Simulation summary

crystal & space group & functional & remark & heat of formation [eV per atom] & experimental value \\
\hline
BiInSe3 & Pnma & HSE06 hybrid DFT & - & -0.50 & - \\
orthorhombic perovskite magnesium metatitanate & Pnma & r2SCAN meta-GGA & - & -3.21 & MgTiO3 (R-3): formation enthalpy = -1570 kJ/mol (298 K, Kubaschewski's thermochemical tables) \\
Ti2Pt3Zn2 & R-3m & optB88-vdW & doubtful: it includes the strain energy of another functional's geometry & -0.71 & - \\
BaAu2SiS2Se2 & P21212 & MACE-MPA-0 (machine-learned potential) & - & -0.80 & - \\
CsRb2Ag3As2 & R-3m & WC & - & -0.40 & - \\
Cd5S3Te2 & Imm2 & HSE06 hybrid DFT & - & -0.65 & - \\
Y3Au3Ag3In2Ga & Imm2 & r2SCAN meta-GGA & - & -0.58 & - \\
RbSc2F7 & Cmmm & HSE06 hybrid DFT & doubtful: it includes the strain energy of another functional's geometry & -3.96 & - \\
InPd4Bi3 & Imm2 & HSE06 hybrid DFT & - & -0.49 & - \\
LaScPd2Ga2 & P-3m1 & DFT (PBEsol) & - & -0.86 & - \\
YNi4Sn6 & I-42m & MACE-MPA-0 (machine-learned potential) & - & -0.31 & - \\
Ag6AsPS6 & R3 & r2SCAN meta-GGA & - & -0.17 & - \\
K2Na2PbO4 & C2/m & SevenNet-l3i5 (machine-learned potential) & - & -1.25 & - \\
HfZr2W3N6 & P3 & PET-MAD-S 1.6 (machine-learned potential) & - & -1.08 & - \\
Al2B6N5P3 & P3m1 & DFT (PBEsol) & - & -0.56 & - \\
AuCu4Mg3Zn & Fmm2 & SevenNet-l3i5 (machine-learned potential) & - & -0.16 & - \\
gadolinium ditelluride & P4/nmm & r2SCAN meta-GGA & doubtful: it includes the strain energy of another functional's geometry & -1.35 & - \\
Co3Pd2Ni3 & P3m1 & DFT (PBEsol) & - & 0.08 & - \\
Pb7S6Te & R-3m & HSE06 hybrid DFT & - & -0.55 & - \\
silver indium diselenide & P2_1 & DFT (PBEsol) & - & -0.33 & AgInSe2 (I-42d): formation enthalpy = -241.8 kJ/mol \\
BaSbAsP & Cm & SOGGA11 & - & -0.54 & - \\
ordered LiTa2.5Nb0.5O8 & Pc & r2SCAN meta-GGA & - & -3.01 & - \\
Sb4AsPTeS3 & Cm & MS-B86bl & doubtful: it includes the strain energy of another functional's geometry & -0.04 & - \\
K4Ca4AsP3 & I4mm & HSE06 hybrid DFT & - & -0.88 & - \\